Simulation summary

formula  space group  system  experiment  functional  remark  result
zinc-blende AlP  F-43m  -4.5% biaxial strain in the (001) plane, other dimensions held  unstrained AlP (zincblende, F-43m): smallest direct gap 3.62 eV (300 K, excitonic gap, photoluminescence)  GW (G0W0@PBE)  -  calculated lowest direct bandgap 4.471 eV
YVO4  I41/amd  -  highest zone-centre phonon 890 cm⁻¹ (spontaneous Raman)  PET-OMAD-S (machine-learned potential)  without LO-TO splitting  highest Γ-point phonon frequency 889 cm^-1
Ga2BP3  P3m1  -  -  DFT-PBEsol  -  mass per unit volume 3.924 g/cm3; avg. NN distance r_NN 2.156 Å; length of lattice vector a 3.631 Å; c lattice constant 9.014 Å; mean distance between the boron site and the 4 closest atoms 2.123 Å
hexagonal WC  P-6m2  +2.25% biaxial strain in the (10-10) plane  -  revPBE  -  density of states within about 0.2 eV of the Fermi energy 0.132 states/eV per atom; ħω_p (directional average) 2.931 eV; orientation-averaged ρλ product 32.41 10⁻¹⁶ Ω m²; ΔE vs. the undeformed cell 27.85 meV per atom; mean in-plane normal stress in the tension-positive convention 17.82 GPa
CaMg3O4  Pm-3m  -  -  DFT-PBE  -  atomic volume 10.9 A^3/atom
AgAlS2  P3m1  +0.75% uniaxial strain along [0001]  -  DFT-PBEsol  -  mean transverse strain ε_trans -0.228 %
Hf2N2S  P-3m1  -  -  DFT-PBEsol  -  minimum optical phonon frequency ω_min at the Γ point (imaginary modes negative) 120.4 cm^-1; κ_L along the c axis at room temperature 8.290 W/m-K
ScAu  Pm-3m  -  -  WC  -  density of states within about 0.2 eV of the Fermi energy 0.768 states/eV per atom; average v_F 5.156 10⁵ m/s